First-principles data

- SnS2 (tin disulfide) [#14]: HSE06+D3 calculated band gap 3.05 eV [observed: SnS2 (P-3m1): band gap = 2.28 eV (single crystal, XPS and inverse photoemission)]
- Cs2K2HgSb2 [R-3m]: DFT (LDA) lowest optical phonon at the zone centre (negative if imaginary) 22.49 cm⁻¹
- Hf2Pt2GaBi [#8]: hybrid DFT (HSE06) (remark: doubtful: it includes the strain energy of another functional's geometry) energy relative to the I-42d order -3.016 meV/atom
- willemite-II silicon nitride, biaxially strained by +0.5% in the (001) plane: DFT (PBEsol) static dielectric constant 9.5 [observed: unstrained Si3N4 (phase not stated): static permittivity = 7.5 (300 K)]
- Cd3HgSeTe3 [#156]: PET-OMat-S (machine-learned potential) (remark: without LO-TO splitting) highest zone-center phonon frequency 168 cm⁻¹
- C10H20MgO12 [#2], 1 GPa: PET-OMat-S+D3(BJ) (machine-learned potential) (remark: without LO-TO splitting) highest zone-center phonon frequency 3517 cm⁻¹
- CuAlSe2 (copper aluminum diselenide) [#31]: DFT (LDA) (remark: doubtful: it includes the strain energy of another functional's geometry) energy relative to the I-42d order 78.26 meV/atom
- MnTe (manganese telluride) [#166]: DFT (PBEsol) net magnetic moment 0.00 μB per atom
- Ba2SnO4 (barium orthostannate) [#70]: SG4 shear modulus (Hill average) 19.91 GPa, Young's modulus (Hill average) 54.22 GPa, Poisson's ratio (Hill average) 0.362, longitudinal speed of sound in a polycrystal 4.097 km/s, transverse speed of sound in a polycrystal 1.907 km/s
- Gd2Rh3Al [#166], 5 GPa: rVV10+U volume 18.0 Å³ per atom
- GaSe [F-43m]: M06-SX density of states within about 0.2 eV of the Fermi level 0.551 states/eV per atom, mean Fermi velocity 6.249 10⁵ m/s
- TiNiB [#164], at the lattice parameters of TiAuB: TPSS density of states within about 0.2 eV of the Fermi level 0.699 states/eV per atom
- CuAsSe [#11], at the lattice parameters of AgAsSe: DFT (r2SCAN) mean distance to the nearest neighbour 2.421 Å, mean distance from the Cu site to its 8 nearest neighbours 2.741 Å
- BiAs7S12 [Pm], +0.8% biaxial strain in the (010) plane: r2SCAN+D3(BJ) energy relative to the unstrained cell 0.342 meV/atom, mean in-plane stress, positive in tension 0.304 GPa
- TaTi2Se6 [#12]: r2SCAN+SOC density of states within about 0.2 eV of the Fermi level 0.404 states/eV per atom
- Sc5RhPd4 [#123], biaxially strained by +2% in the (100) plane: DFT (r2SCAN) volume 18.0 Å³ per atom
- Al3B2Sb5 [#119]: SCAN volume 24.6 Å³ per atom
- InMoN2 [Pmm2]: DFT (PBEsol) volume 13.2 Å³ per atom
- Ti3MoAl2 [#123]: HSE12s density of states within about 0.2 eV of the Fermi level 0.372 states/eV per atom
- SbSeBr (antimony selenobromide) [#156], P3m1 chemical order, 38% hetero-pairs: DD-r2SCANH calculated band gap 1.33 eV [observed: SbSeBr (Pnma): band gap = 1.92 eV (single crystal, photoconductivity spectrum)]
- SrFe2O6 [#193]: hybrid DFT (HSE06) (remark: not the ground state) largest spin moment on one atom 2.769 μB
- MgZn6Se5Te2 [#160]: DFT (PBEsol) (remark: doubtful: the gap is so narrow that the bands may be inverted) mean electron effective mass 0.08 electron masses
- NiAs-type magnesium selenide [#194]: OFR2 volume 20.0 Å³ per atom
- CsSrBiBr6 [P-31c]: DFT (r2SCAN) mean electron effective mass 2.48 electron masses